First-principles data

Ba2CuSi2O7 (P-421m) | r2SCAN0 | volume per atom: 15.1 Å³/atom; vs observed: volume = 15.19 Å³/atom (diffraction)
triclinic Te$_{4}$O$_{6}$ClF$_{3}$ (P1, no. 1) | SevenNet-0+D3(BJ) (machine-learned potential) | volume per atom: 14.7 Å³/atom
rutile ruthenia | DFT (LDA) | volume per atom: 10.1 Å³/atom; vs observed: volume = 10.46 Å³/atom (diffraction)
tetragonal TiVSn (I4/mmm, no. 139) | DFT (PBEsol) | volume per atom: 17.3 Å³/atom
ZrTiNb2Si8 (C222) | PET-OMat-S (machine-learned potential) | volume per atom: 15.1 Å³/atom
tetragonal BaZrIr (P4/nmm, no. 129) | r2SCAN+SOC | volume per atom: 28.2 Å³/atom
tetragonal ZrNbSn (I4/mmm, no. 139) | DFT (r2SCAN) | volume per atom: 21.2 Å³/atom
CaCu6Ge2 (P4/mmm) | DFT (r2SCAN) | volume per atom: 14.7 Å³/atom
monoclinic WRuNi$_{2}$Si$_{5}$ (C2, no. 5) | DFT (r2SCAN) | volume per atom: 14.2 Å³/atom
tetragonal CsSrTeF (P4/nmm, no. 129) | SevenNet-0 (machine-learned potential) | volume per atom: 32.0 Å³/atom
MgNd2TiO6 (P21/c) | DFT (PBEsol) | volume per atom: 11.6 Å³/atom
orthorhombic W$_{2}$Ru$_{5}$Cu (Amm2, no. 38) | DFT (r2SCAN) | volume per atom: 13.8 Å³/atom